Calculations on Na2CuFe2O6 (space group C2) with r2SCAN+U yield a volume per atom of 11.2 Å³ per atom. Calculations on tetragonal RbNa$_{2}$SbS$_{4}$ (space group I-42m) with DFT-PBE yield a volume per atom of 29.7 Å³ per atom. With r2SCAN+U, we obtain for Na7Mn2Cl9F2 (space group C2/m) a volume per atom of 21.7 Å³ per atom. With DFT (r2SCAN), we obtain for orthorhombic CaFe$_{2}$Se$_{4}$ (space group Cmmm) a volume per atom of 25.9 Å³ per atom. Calculations on zincblende SrO (space group F-43m) with DFT-PBE yield a volume per atom of 22.1 Å³ per atom. Experimentally, SrO (Fm-3m) has a volume of 17.01 Å³/atom (diffraction). With r2SCAN+rVV10, we obtain for Ba3W2O9 (space group R-3c) a volume per atom of 14.6 Å³ per atom. Experimentally, it has a volume of 14.80 Å³/atom (diffraction). With DFT (r2SCAN), we obtain for orthorhombic HfNi$_{2}$Be$_{3}$ (space group Cmmm) (NM calculation) a volume per atom of 10.8 Å³ per atom. With DFT (r2SCAN), we obtain for SrS (space group Pm-3m) a volume per atom of 24.4 Å³ per atom. In experiments on SrS (Fm-3m), the volume is 27.14 Å³/atom (diffraction). With r2SCAN+rVV10, we obtain for monoclinic NaLuSi$_{2}$O$_{4}$(OH)$_{4}$ (space group P2$_{1}$) a volume per atom of 9.2 Å³ per atom. With DFT (r2SCAN), we obtain for orthorhombic CoNiB$_{2}$ (space group Pmmn) a volume per atom of 7.8 Å³ per atom. With optB86b-vdW, we obtain for tetragonal PdPtI$_{4}$ (space group P4$_{2}$/m) a volume per atom of 34.3 Å³ per atom. With r2SCAN+rVV10, we obtain for trigonal HoTeF (space group P-3m1) a volume per atom of 25.4 Å³ per atom. With DFT (r2SCAN), we obtain for tetragonal Sr$_{2}$NiIrO$_{5}$ (space group P4/mmm) (NM calculation) a volume per atom of 12.8 Å³ per atom. Calculations on orthorhombic MgSn$_{2}$ (space group Immm) with DFT-PBE yield a volume per atom of 25.6 Å³ per atom. With DFT (r2SCAN), we obtain for LiNi4O8 (space group Cm) a volume per atom of 9.1 Å³ per atom. With HSEsol, we obtain for stannite-type Ag2GeS4Zn a volume per atom of 20.9 Å³ per atom.